Calculated properties

Al3BAs4 [Amm2]; HSE12s; mean atomic volume: 20.3 A^3/atom
AlCdLiTe3 [Cm]; HISS; mean atomic volume: 31.2 A^3/atom
Sc2SiTe [R-3m], -1% (10-10) biaxial strain; HSE03+SOC; mean atomic volume: 22.7 A^3/atom
AIS [P3m1]; OFR2; mean atomic volume: 24.4 A^3/atom; vs measured: AgInS2 (R-3m): volume 19.76 Å³/atom (diffraction)
BiIn4CaSb [Cm]; r²SCAN (remark: doubtful: it relaxed to a cell whose proportions differ from the given one's by over 8%); mean atomic volume: 28.0 A^3/atom
Hg3GeSe4 [C2]; SevenNet-l3i5+D3(BJ) (machine-learned potential); mean atomic volume: 26.8 A^3/atom
Cu2AgSbO4 [I-42m]; B1WC; mean atomic volume: 13.4 A^3/atom
Nb3ZrC2N2 [P4/mmm]; r2SCAN+SOC; mean atomic volume: 11.4 A^3/atom
Ba3In2O5Se [P4/mmm]; SevenNet-0 (machine-learned potential); mean atomic volume: 19.9 A^3/atom
SnPt2Ba2SbGe4 [Amm2]; r2SCAN+rVV10; mean atomic volume: 23.3 A^3/atom
TiHgCu2S4 [I-42m]; rVV10; mean atomic volume: 21.0 A^3/atom
GaBP2 [P-4m2], uniaxial strain ε = +1.6% along [100]; r²SCAN; mean atomic volume: 15.8 A^3/atom
zinc silicon nitride [P3m1], uniaxial strain ε = -0.75% along [11-20]; GGA-PBEsol; mean atomic volume: 10.4 A^3/atom
zinc-blende aluminium phosphide, +3% (111) biaxial strain; GFN1-xTB (tight binding); mean atomic volume: 22.5 A^3/atom
WTiCAs [P63mc]; HSE06; mean atomic volume: 13.0 A^3/atom
scheelite strontium tungstate [I41/a], uniaxial strain ε = -0.75% along [110]; GGA-PBEsol; mean atomic volume: 14.4 A^3/atom